Calculated properties

At the r²SCAN+U+rVV10 level, spinel MnFe2O4 (Fd-3m) shows a V/N of 11.0 Å³/atom. Measurements on MnFe2O4 (Fd-3m) find a volume of 10.96 Å³/atom (diffraction).

At the r²SCAN level, ThCr2Si2-type ScCo₂Si₂ shows a V/N of 13.4 Å³/atom.

According to r²SCAN, Dy₂MgSe₄ spinel has a V/N of 27.9 Å³/atom.

At the r²SCAN level, CaMnO3 (R-3) shows a V/N of 11.5 Å³/atom.

At the r²SCAN level, Ti₆O (P3̄1c, #163) (treated as non-magnetic) shows a V/N of 15.2 Å³/atom. Experiment gives Ti6O (P-31c) a volume of 15.49 Å³/atom (diffraction).

According to HSEsol, La₂ZnO₄ (Pnma, #62) has a V/N of 16.8 Å³/atom.

According to r²SCANh, CaHg7Zn8S16 (P1) has a V/N of 22.8 Å³/atom.

According to r²SCAN, Nb₆ReAu (Pm3̄, #200) has a V/N of 17.5 Å³/atom.